DFT results

tin in −2%-strained Al28Ga19B1N48
functional: HSE (32% exact exchange)
energy relative to the unstrained binaries: 88 meV per cation

Lu5In2Te8 (P2/m)
functional: r2SCAN+rVV10
V/N: 31.3 Å³ per atom

Chevrel-phase YMo6S8(21-31) surface
functional: r2SCAN
remark: perhaps lowered by a distortion
surface energy γ: 0.67 J/m²

tetragonal Cu1 La1 Rh1 Sn2(101) surface (P4/nmm)
functional: PET-MAD, on a structure that it relaxed and DFT didn't
H adsorption energy from a machine-learned potential (structure relaxed with the same potential): -0.30 eV

GaAs doped to 10^19.4 cm⁻³ with beryllium and grown at 950 °C with the anion chemical potential a fraction 0.5 of the way from the anion-poor to the anion-rich limit
functional: HSE (33% exact exchange) with charged-cell correction
acceptor energy level: 0.0205 eV

triclinic Ca2 Cl1 F13 P2 (P-1)
functional: PBEsol ΔSCF, scaled to measurement
E_abs(Ce³⁺, lowest 4f→5d): 4.36 eV
photon energy of Ce(III) 5d-4f luminescence: 4.22 eV

rhombohedral Br6 Cd2 Sr1 (R-3)
functional: rev-vdW-DF2
formation energy from the elements: -1.28 eV atom⁻¹

LaNi (Cmcm), (010) surface, no spin
functional: r2SCAN+rVV10
work function: 2.46 eV

HfO2: monoclinic HfO2 with 1 F and 2 H added, in charge state +1, structure b81dc5
functional: r2SCAN
E − E_initial: -0.71 eV

trigonal Mg1 Rh3 Te6 (P-31c)
functional: r2SCAN
crystal density: 7.43 g/cc
formation energy ΔEcp relative to the most competing phases: 33 meV atom⁻¹
cohesive energy Ec: 3.71 eV atom⁻¹
Fermi-level density of states: 0.22 per eV per atom

monoclinic Li3 O6 Sb1 Zn2 (C2/m)
functional: r2SCAN
formation energy from the elements: -1.88 eV atom⁻¹

monoclinic P2 Y1(10-2) surface (P2_1/c)
functional: r2SCAN+rVV10
surface energy γ: 0.97 J/m²

C–Ge center in Ga30In6N36
functional: VASP (HSE06 on PBE+U geometries)
defect level (VBM = 0): 0.4325 eV
hole capture barrier height: 0.00807 eV
EPL: 1.83 eV
radiative Cn: 2.56 10⁻¹³ cm³/s

orthorhombic Co1 Th1 (Cmcm)
functional: r2SCAN+rVV10
formation energy from the elements: -0.17 eV atom⁻¹

TiP (Fm-3m), (100) surface
functional: r2SCAN
surface energy γ: 0.72 J/m²

tetragonal Ir2 La1 Sn2(100) surface (P4/nmm)
functional: learned potential, on a structure that it relaxed and DFT didn't
C adsorption energy from a machine-learned potential (structure relaxed with the same potential): 2.07 eV

monoclinic Cl1 Cu1 P4 Se3 (P2_1/c)
functional: HSE06
theoretical minimum direct energy gap: 2.52 eV

sulfur in +1%-strained Al36Ga10B2N48
functional: HSE (32% exact exchange)
energy relative to the unstrained binaries: 75 meV per cation

rhombohedral Cu1 S2 Zn1(0001) surface (R3m)
functional: r2SCAN
surface energy γ: 0.51 J/m²

Na2PbF6 (P42/mnm)
functional: r2SCAN+rVV10
net magnetic moment μ: 0.00 μB per atom

rhombohedral Ba1 H3 Rb1 (R-3)
functional: HSE06
theoretical minimum direct energy gap: 3.87 eV

monoclinic Co2 Ni3 Zn4 (P2/m)
functional: r2SCAN
net magnetic moment μ: 0.00 μB per atom

+0.5%-strained surface with H-Si-S-Si-OCH3 dimer units
functional: Quantum ESPRESSO (PBE, equivalent core)
O 1s BE shift: -0.08 eV
Si 2p XPS shift of the left-hand atom: 0.52 eV

NpGe3 (P4/mmm)
functional: r2SCAN
energy of the lowest non-ferromagnetic order relative to the ferromagnetic state: -171 meV per magnetic atom